Si: silicon with 2 C and 1 F added, structure 1f5461 by our DFT code (PBEsol) -> energy change from the start -3.36 eV
orthorhombic PdAsSe [Pca21] by r²SCAN -> average volume per atom 19.3 A^3/atom; vs expt.: PdAsSe (P213): volume 18.87 Å³/atom (diffraction)
triclinic Cs7Li2Si2O8(100) surface [P-1] by GGA-PBE -> surface energy per unit area 0.04 J/m^2
brannerite-type MgV2O6 [C2/m] by r²SCAN -> net magnetic moment μ 0.00 μB per atom
cubic YAuTe [F-43m] by r²SCAN+rVV10 -> average volume per atom 29.3 A^3/atom
copper containing trace antimony at 337 °C under an applied +1 GPa by PBEsol barriers and modes in the five-frequency model (remark: positive pressure is hydrostatic tension) -> log10 of the impurity diffusion coefficient in cm² s⁻¹ -15.79
La3Rh4As4 [Pmmm] by r²SCAN -> average volume per atom 20.3 A^3/atom
alpha-Zn2V2O7 [C2/c] by r²SCAN -> E_form -2.24 eV per atom
tetragonal Ta2Sb [P4/nmm] by r²SCAN+rVV10 -> E_exfol 37.1 meV/Å^2, exfoliation energy without dispersion correction 12.2 meV/Å^2
KRh2As2 [I4/mmm], (001) surface by r²SCAN+rVV10 -> surface energy per unit area 0.49 J/m^2
trigonal CuZnS2 [P-3m1] by r²SCAN -> net magnetic moment μ 0.00 μB per atom
trigonal Ag2CoO2 [P-3m1] by r²SCAN -> average volume per atom 12.2 A^3/atom
tetragonal TlBi(AsO4)2 [I-4] by r²SCAN+rVV10 -> E_form -1.34 eV per atom
HfO2: monoclinic HfO2 with 3 C and 1 Ti added, and 1 Hf and 1 O removed, in charge state +2, structure ac08c7 by our DFT code (PBEsol) -> energy change from the start -1.00 eV
monoclinic Sc3IrGa3Ge2 [Pm] by r²SCAN -> E_form -0.79 eV per atom
vacancy on a fourfold site next to Zr and Mg in Y2O3 at a relative chemical potential Δμ(O) of −2 eV by VASP (PBEsol, Makov-Payne) -> thermal depth of the first trapped electron 1.72 eV, relaxation energy E_rel of the first electron 0.887 eV, correlation energy (U) 0.736 eV, binding energy Eb 1.02 eV
KLiO [Cmce] by optB86b-vdW -> density ρ 2.35 g/cm3, formation energy ΔEcp relative to the most competing phases 5 meV atom⁻¹
hexagonal NiBe4Al [P63mc] by r²SCAN -> average volume per atom 9.0 A^3/atom
rhombohedral PbFeO3 [R3] by r²SCAN+U -> computed minimum direct band gap 0.94 eV
GeSi (thickness 1.15 um, dopant conc. 1E+15 cm-3) by VASP (PBE) -> reverse breakdown voltage VBR 25.4 V, electron drift velocity at breakdown 0.841 10⁷ cm/s, electric field for a hole ionisation coefficient of 10⁴ cm⁻¹ 0.227 MV/cm
Hg2Cd3Cl10 [R-3m] by r²SCAN+rVV10 -> average volume per atom 25.0 A^3/atom
NV⁻ + Si(side) in a diamond host with lattice strain (−1%, −1%, 0%) and isotopic fractions ¹³C = 0.7% and ²⁹Si = 3.5% by our DFT code (PBE, 216 sites) and PyCCE -> isotropic hyperfine coupling of ¹³C at C1 140 MHz, number of nuclear memories per center 0.254, effective transverse relaxation time T2* 2.50 µs, Hahn-echo decay time 1.36 ms
hexagonal NaW2P3 [P63/mmc] by GGA-PBE -> density ρ 7.98 g/cm3, formation energy ΔEcp relative to the most competing phases -2 meV atom⁻¹, atomisation energy per atom 5.14 eV per atom, electronic DOS g(EF) 0.39 per eV per atom
rhombohedral SrNdNi2 [R3m] by r²SCAN -> weighted surface energy of the Wulff shape 0.68 J/m^2, relative area of the most exposed facet family in the Wulff construction 44 %, equilibrium morphology flatness 2.18, elongation of the equilibrium crystal shape 1, sphericity of the Wulff shape 0.84, formation energy ΔEf for a 5 nm crystallite -0.003 eV per atom
CsCl-type TiOs(100) surface by GGA-PBE -> electron work function 3.43 eV
H3C-Si(O)(O)-Si-OH dimer structure at ε = +1% by VASP (PBE, half hole) -> O 1s core-level shift -0.12 eV, left-atom Si 2p BE shift 2.16 eV
C54 TiGe2(010) surface by r²SCAN -> electron work function 4.61 eV
orthorhombic CoP by r²SCAN -> net magnetic moment μ 0.14 μB per atom
orthorhombic K2SnO2 [P212121], interstitial H by r²SCAN, against HSE06's band edges -> depth ΔE of the deepest defect level from the closer of Ec and Ev 1.33 eV, donor depth below Ec 1.33 eV, acceptor level of interstitial hydrogen above the valence-band maximum 1.85 eV
tetragonal PrCo2B2(001) surface [I4/mmm] by RPBE -> adsorption energy of CH3 calculated with the RPBE functional 0.52 eV, C adsorption energy minus CH3 adsorption energy (RPBE) 1.98 eV
cubic MgNi2(111) surface [Fd-3m] by r²SCAN -> electron work function 3.43 eV
GaAs grown at 900 °C (anion share 0) with Ge at a doping level of 10^17.7 cm⁻³ by VASP (PBEsol with hybrid band edges) -> log10 of the free hole concentration p in cm⁻³ 17.60, base-10 logarithm of the compensating charge per cubic centimeter 14.65, log10 of the solubility limit in cm⁻³ 20.25, dopant supersaturation -0.886 eV